Compound  Space group  Case  Functional  Computed band-gap energy [eV]  experiment
Hg2Zn2STe3  R3m  -  HLE17  0.25  -
SnS2O6  P-3m1  -  DD-RSH-CAM  6.18  -
Sb4Te3  R-3m  +1.8% shear strain between [11-20] and [0001]  DFT-PBEsol  0.00  -
Ni5PdIn9  P31m  -  HSE12s  0.00  -
Al5C3N  P6_3mc  -  r²SCANh  1.71  Al5C3N (alloy, P63/mmc): band gap = 2.2 eV
IrSi4O10  P4/ncc  -  DD-r²SCANH  4.71  -
La8Sb3As2S3  C2/m  -0.5% uniaxial strain along [001]  hybrid DFT (HSE06)  0.00  -
RbFeI3  P63/mmc  spins up-up-down-down  DFT (LDA)  0.00  -